First-principles data

Calculations on orthorhombic VSi₂ (Cmcm, orthorhombic) with r2SCAN meta-GGA (remark: without LO-TO splitting) yield a highest Γ-point phonon frequency of 464 cm^-1.

Calculations on tetragonal Y₂ScZn (P4mm, tetragonal) with DFT (PBEsol) (remark: without LO-TO splitting) yield a highest Γ-point phonon frequency of 184 cm^-1.

With PET-OMat-S (machine-learned potential), we obtain for tetragonal CaZrCo₂ (P4/mmm, tetragonal) (remark: without LO-TO splitting) a highest Γ-point phonon frequency of 239 cm^-1.

Calculations on trigonal In₄NPAs₂ (P3m1, trigonal) with DFT (PBEsol) (remark: without LO-TO splitting) yield a highest Γ-point phonon frequency of 486 cm^-1.

Calculations on tetragonal SnSe₂ (I4̄2d, tetragonal) (-4.5% axial strain along [110] at fixed cross-section) with DFT (PBEsol) (remark: doubtful: it relaxed to a cell whose proportions differ from the given one's by over 8%; without LO-TO splitting) yield a highest Γ-point phonon frequency of 242 cm^-1.

With PET-MAD-S 1.6+D3(BJ) (machine-learned potential), we obtain for stannite Cu₂HgSiTe₄ (+3% (110) biaxial strain, out-of-plane dimension fixed) (remark: without LO-TO splitting) a highest Γ-point phonon frequency of 325 cm^-1.

Experiment gives unstrained Li2O (antifluorite, Fm-3m) a highest zone-centre phonon of 520 cm⁻¹ (powder, Raman spectroscopy). With DFT (PBEsol), we obtain for tetragonal Li₂O (P4₂/mnm, tetragonal) (uniaxial strain ε = +0.75% along [100]) (remark: without LO-TO splitting) a highest Γ-point phonon frequency of 695 cm^-1.

Calculations on cubic Mg₇ZnSi₄ (P4̄3m, cubic) with r2SCAN meta-GGA (remark: without LO-TO splitting) yield a highest Γ-point phonon frequency of 339 cm^-1.

With DFT (PBEsol), we obtain for monoclinic Ba₄AsSe₂F (P2/m, monoclinic) (remark: without LO-TO splitting) a highest Γ-point phonon frequency of 156 cm^-1.

With DFT (PBEsol), we obtain for tetragonal CsNaSe (P4/nmm, tetragonal) (remark: without LO-TO splitting) a highest Γ-point phonon frequency of 189 cm^-1.

Calculations on cubic Ta₃Ru (Pm3̄n, cubic) with r2SCAN meta-GGA (remark: without LO-TO splitting) yield a highest Γ-point phonon frequency of 265 cm^-1.

Experimentally, unstrained WS2 (P63/mmc) has a highest zone-centre phonon of 438.3 cm⁻¹ (powder, 300 K, infrared reflectance). With r²SCAN+D3(BJ), we obtain for 2H-WS₂ (uniaxial strain ε = +1.5% along [112̄0]) (remark: without LO-TO splitting) a highest Γ-point phonon frequency of 441 cm^-1.

Calculations on tetragonal In₅As₄Sb (I4̄m2, tetragonal) with r2SCAN meta-GGA (remark: without LO-TO splitting) yield a highest Γ-point phonon frequency of 221 cm^-1.

With DFT (PBEsol), we obtain for tetragonal LaZn₂P₂ (I4/mmm, tetragonal) (remark: without LO-TO splitting) a highest Γ-point phonon frequency of 270 cm^-1.

With DFT-LDA, we obtain for VRhSb (F-43m) (at 2.5 GPa) (remark: without LO-TO splitting) a highest Γ-point phonon frequency of 240 cm^-1.

With MACE-MPA-0 (machine-learned potential), we obtain for tetragonal PtPdSi₄ (P4/mmm, tetragonal) (remark: without LO-TO splitting) a highest Γ-point phonon frequency of 282 cm^-1.